DFT results

At the LDA level, Ge2 Hf1 O8 Zr1 [Cmmm] shows an effective mass of electrons of 0.37 m_0.

According to HSE06, Mg1 Se2 Te3 Zn4 [R3m] (+2% uniaxial strain parallel to [1-100]) has an average volume per atom of 27.7 Å3/atom.

According to HSE06, PdCuIn4 [I422] has a calculated bandgap of 0.00 eV.

According to r2SCAN, MnP-type nickel monosilicide [Pnma] has an a-axis lattice constant of 5.122 angstrom, a length of lattice vector b of 3.343 angstrom, a c-axis lattice parameter of 5.558 angstrom, a density of 6.056 g cm⁻³, a nearest-neighbor distance averaged over all atoms of 2.263 angstrom and a smallest first-neighbour distance of nickel of 2.263 angstrom. Experimentally, NiSi (Pnma) has a = 5.173, b = 3.338, c = 5.605 Å (diffraction, on the paper's own axes) and a density of 5.86 g/cm³ (B31 (MnP type)).